Calculated properties

Calculations on MgCdHg4Te6 (P3m1) (+0.5% biaxial strain in the (0001) plane) with DFT-HSE06 yield a calculated E$_g$^dir of 0.401 eV, an energy relative to the unstrained structure of 0.376 meV per atom and an average in-plane stress (σ$_{xx}$ + σ$_{yy}$)/2 (tensile > 0) of 0.377 GPa.
Calculations on AlAs$_3$Ga$_2$ (I$\bar{4}$m2) (pressure: 1.5 GPa) with PBEsol+D3 yield a calculated E$_g$^dir of 1.006 eV.
Calculations on zircon-type lutetium orthovanadate (I4$_1$/amd) ([001] axis strained uniaxially by -1.2%) with DD-r2SCANH yield a calculated E$_g$^dir of 5.500 eV. In experiments on unstrained LuVO4 (I41/amd), the band gap is 3.79 eV (normal-incidence reflectance maximum).
Calculations on MgCdSeS (P1) with r2SCAN+rVV10 yield a calculated E$_g$^dir of 1.992 eV.